Simulation summary

compound	symmetry	method	result	observed
lanthanum silver tin selenide LaAgSnSe<sub>3</sub>	P2<sub>1</sub>/m	r2SCAN+rVV10	elastic constant (C46) -3.1 GPa	-
intermetallic CaAg<sub>3</sub>Ga<sub>2</sub>	P6/mmm	r²SCAN	field gradient Vzz (Ga) -6.23 ×10²¹ V/m²; field gradient's asymmetry (Ga) 0.00; quadrupole coupling size (Ga) 25.8 MHz; highest NQR line (Ga) 12.9 MHz	-
LiCm(CN<sub>2</sub>)<sub>2</sub>	P2<sub>1</sub>/m	r2SCAN shifted to the HSE06 gap	onset of direct absorption at 1 per μm 4.55 eV; computed onset above band gap 0.18 eV; onset of direct absorption at 10 per μm 4.65 eV; direct absorption at 589 nm 0.00 per μm; efficiency of an ideal solar cell 0.5 μm thick by direct absorption 0.0 %	-
protactinium neptunium nitride Pa<sub>5</sub>NpN<sub>6</sub>	C2/m	r²SCAN	sizes of spin moments (with spin-orbit coupling, Np) 2.66 μB	-
intermetallic Mg<sub>7</sub>Au	Fm-3m	r²SCAN	states at Fermi level with spin-orbit coupling 0.45 per eV per atom	-
intermetallic EuMg<sub>2</sub>Bi<sub>2</sub>	P-3m1	r2SCAN+rVV10	volume 30.8 Å³ per atom	volume 30.90 Å³/atom (173 K, diffraction)
Na2PuCdSb2	Pmc21	r2SCAN+rVV10	site moments (Pu) 5.41 μB	-
cesium potassium silver antimonide Cs<sub>3</sub>KAg<sub>2</sub>Sb<sub>2</sub>	Pm	r2SCAN+rVV10	shear modulus 6.9 GPa; Young's modulus 18.4 GPa; Poisson ratio 0.33; density 4.76 g/cm³; hydrostatic bulk modulus 17.7 GPa; universal anisotropy index 2.3	-
calcium nickel phosphide CaNi<sub>4</sub>P<sub>2</sub>	P4<sub>2</sub>/mnm	r²SCAN	bulk modulus 163 GPa	-
K<sub>3</sub>BiP<sub>2</sub>S<sub>8</sub>	P2<sub>1</sub>2<sub>1</sub>2<sub>1</sub>	r2SCAN+rVV10	mean Bader basin volume (K) 21.5 Å³; mean Bader basin volume (Bi) 22.3 Å³; mean Bader basin volume (P) 9.7 Å³; mean Bader basin volume (S) 31.8 Å³	-
sodium lithium zirconium sulfide NaLi<sub>3</sub>Zr<sub>2</sub>S<sub>6</sub>	C2/m	r²SCAN	volume 18.9 Å³ per atom	-
AmScSb	P4/nmm	r2SCAN+rVV10	absorption of a small sphere in water (400 to 700 nm) 11 μm²/μm³; absorption of a small sphere in water (700 to 1350 nm) 7.4 μm²/μm³	-
C7H5O2Cl	P-1	r2SCAN+rVV10	electron density of states mass 4.1 m_e; effective density of conduction states at 300 K 2.1e+20 per cm³; distance to the next conduction band 0.08 eV; hole mass 5.4 m_e; hole density of states mass 5.9 m_e; effective density of valence states at 300 K 3.6e+20 per cm³	-
cesium lithium indium chloride Cs<sub>2</sub>LiInCl<sub>6</sub>	R-3m	r2SCAN+rVV10	shear modulus 13.4 GPa; Young's modulus 33.8 GPa; Poisson ratio 0.26; density 3.65 g/cm³; hydrostatic bulk modulus 23.5 GPa; universal anisotropy index 0.16	-
magnesium cobalt fluoride MgCoF<sub>5</sub>	Immm	r2SCAN+U	field gradient Vzz (Mg) -3.02 ×10²¹ V/m²; field gradient's asymmetry (Mg) 0.72; quadrupole coupling size (Mg) 14.5 MHz; highest NQR line (Mg) 4.02 MHz; field gradient Vzz (Co) 22.7 ×10²¹ V/m²; field gradient's asymmetry (Co) 0.14	-
yttrium iridium platinum silicide Y<sub>2</sub>Ir<sub>3</sub>PtSi<sub>4</sub>	P-4m2	r²SCAN	mean Bader basin volume (Y) 14.3 Å³; mean Bader basin volume (Ir) 24.4 Å³; mean Bader basin volume (Pt) 21.5 Å³; mean Bader basin volume (Si) 10.8 Å³	-
Na<sub>4</sub>SiSe<sub>4</sub>	Pnma	r2SCAN+rVV10 shifted to the HSE06 gap	onset of direct absorption at 1 per μm 3.61 eV; computed onset above band gap 0.37 eV; onset of direct absorption at 10 per μm 4.15 eV; direct absorption at 589 nm 0.00 per μm; efficiency of an ideal solar cell 0.5 μm thick by direct absorption 0.8 %	-
Zr<sub>3</sub>AsN	Cmcm	r²SCAN	quadrupole coupling size (N) 0.843 MHz; highest NQR line (N) 0.802 MHz	-
SrInGe	P63/mmc	r²SCAN	formation energy -0.58 eV per atom	-
intermetallic Ca<sub>3</sub>Zn<sub>2</sub>Sn	Cmmm	r²SCAN	plasma frequency 5.34 eV; rms Fermi velocity 7.26 ×10⁵ m/s; resistivity times mean free path 13.2 ×10⁻¹⁶ Ω m²; lowest plasma frequency 5.12 eV; highest plasma frequency 5.74 eV; resistivity times mean free path along best axis 11.7 ×10⁻¹⁶ Ω m²	-
HgBeTe2 (mercury beryllium telluride)	Pmc2_1	r2SCAN+rVV10 shifted to the HSE06 gap	refractive index at long wavelengths 2.97; electronic permittivity 8.84; refractive index at 589 nm 3.54; birefringence at long wavelengths 0.129; birefringence at 589 nm 0.070; onset of direct absorption at 1 per μm 1.73 eV	-
hafnium niobium ruthenium boride Hf<sub>2</sub>NbRu<sub>5</sub>B<sub>2</sub>	P4/mbm	r²SCAN	mean interband ε2 from 800 to 2500 nm 15	-
hafnium titanium nitride Hf<sub>3</sub>TiN<sub>4</sub>	R-3m	r²SCAN	electrons per atom (filled shells, Hf 5d) 2.4; band centre from the Fermi level (filled shells, Hf 5d) -4.91 eV; electrons per atom (filled shells, Ti 3d) 2.5; band centre from the Fermi level (filled shells, Ti 3d) -3.48 eV; electrons per atom (filled shells, N 2p) 4.2; band centre from the Fermi level (filled shells, N 2p) -5.80 eV	-
intermetallic HfCu<sub>2</sub>Zn	P6<sub>3</sub>/mmc	r²SCAN	permittivity at 633 nm (ε1) 4.7; permittivity at 633 nm (ε2) 13	-